First-principles data

[HSE06, on the structure from r2SCAN] TiBiBO5 (P2_1/c): ε∞ (HSE06) = 4.88
[HSE06, on the structure from r2SCAN] sodium tetrafluoroantimonate(III) (P2/c): ε∞ (HSE06) = 2.07
[HSE06, on the structure from r2SCAN+rVV10] LiKSiF6 (P312): ε∞ (HSE06) = 1.77
[HSE06, on the structure from r2SCAN+rVV10] Li4Br3Cl (Pm-3m): ε∞ (HSE06) = 3.17
[HSE06, on the structure from r2SCAN] LuAsO4 (I41/amd): ε∞ (HSE06) = 3.27
[HSE06, on the structure from r2SCAN] KSF (P-3m1): ε∞ (HSE06) = 1.92
[HSE06, on the structure from r2SCAN+rVV10] PtP2H2 (Pbca): ε∞ (HSE06) = 8.68
[HSE06, on the structure from r2SCAN] NaLuMgCN2F4 (Pnma): ε∞ (HSE06) = 2.35
[HSE06, on the structure from r2SCAN+rVV10] lithium trifluoroberyllate (P-42_1c): ε∞ (HSE06) = 1.58
[HSE06, on the structure from r2SCAN] SrBO4Cl (Cm): ε∞ (HSE06) = 2.48
[HSE06, on the structure from r2SCAN] Al2MgSe4 (R-3m): ε∞ (HSE06) = 5.06
[HSE06, on the structure from r2SCAN+rVV10] Sn2RbCl5 (I4/mcm): ε∞ (HSE06) = 3.83
[HSE06, on the structure from r2SCAN] BeLuF5 (P4/n): ε∞ (HSE06) = 1.98
[HSE06, on the structure from r2SCAN] ScOF (Pca21): ε∞ (HSE06) = 3.31
[HSE06, on the structure from r2SCAN] CdSnTeO6 (P312): ε∞ (HSE06) = 3.65
[HSE06, on the structure from r2SCAN] xenotime-type lutetium(III) phosphate: ε∞ (HSE06) = 3.06
[HSE06, on the structure from r2SCAN] RaCl2O4 (C2/m): ε∞ (HSE06) = 2.75
[HSE06, on the structure from r2SCAN] two-layer pseudowollastonite (monocalcium silicate) (C2/c): ε∞ (HSE06) = 2.63
[HSE06, on the structure from r2SCAN+rVV10] perovskite potassium trifluoromagnesate: ε∞ (HSE06) = 2.00; vs measured: electronic permittivity = 1.85 (single crystal, infrared reflectivity at room temperature)
[HSE06, on the structure from r2SCAN] RhAuS2 (R-3m): ε∞ (HSE06) = 10.13
[HSE06, on the structure from r2SCAN] MgTl2F4 (I4/mmm): ε∞ (HSE06) = 3.19
[HSE06, on the structure from r2SCAN+rVV10] Rb2Zn2TeS4 (C2/m): ε∞ (HSE06) = 5.10
[HSE06, on the structure from r2SCAN] CdZn(SCN)4 (I-4): ε∞ (HSE06) = 3.09
[HSE06, on the structure from r2SCAN] In2Ba3N4 (C2/c): ε∞ (HSE06) = 6.51